Simulation summary

According to r2SCAN, the Re-Co-Al compound Re2CoAl3 (space group P4/mmm, tetragonal) has an energy of formation of -0.17 eV/atom.

At the PBE0+SOC level, Al2GeS (space group I-42d, tetragonal) ((110)-plane biaxial strain: -1.5%, cell clamped out of plane) (remark: without LO-TO splitting) shows a top optical phonon of 413 cm-1.

At the PET-OMat-S (machine-learned potential) level, the Ti-Al compound Ti2Al (space group P6_3/mmc, hexagonal) shows a lowest optical phonon at the zone centre (negative if imaginary) of 95.36 cm⁻¹.

At the PBEsol level, MgGa2PbN4 (magnesium gallium lead nitride) (space group I-42m, tetragonal) (remark: without LO-TO splitting) shows a top optical phonon of 596 cm-1.

According to PET-OMat-S (machine-learned potential), ordered Pt2Ge0.5Si0.5 (space group P4/mmm, tetragonal) has a lowest optical phonon at the zone centre (negative if imaginary) of 71.12 cm⁻¹.

At the PET-OMat-S (machine-learned potential) level, ordered Nb0.5Ta0.5Al5 (space group P312, trigonal) shows an energy of formation of -0.20 eV/atom.

At the HSE06+D3 level, PCl3 (space group P6_3, hexagonal) (at 1.5 GPa) (remark: without LO-TO splitting) shows a top optical phonon of 518 cm-1.

According to PBEsol, Au2ZnSnS3Se (space group P1, triclinic) has a volume of 22.4 Å³/atom.

According to LDA+SOC, SnGe4Si (space group Imm2) (at 4.5 GPa) has a volume of 22.6 Å³/atom.

According to r2SCAN+D3(BJ)-ATM, AuO2F6 (space group P-1, triclinic) (at 2 GPa) has a volume of 12.1 Å³/atom. In experiments on AuO2F6 (P-1) at ambient pressure, the volume is 13.06 Å³/atom (diffraction).

According to r2SCAN-L, the Pd-Ni-Au compound Pd4NiAu (space group P4/mmm, tetragonal) has a volume of 15.0 Å³/atom.

According to rVV10, COS (space group R3m) has a calculated smallest direct gap of 4.598 eV.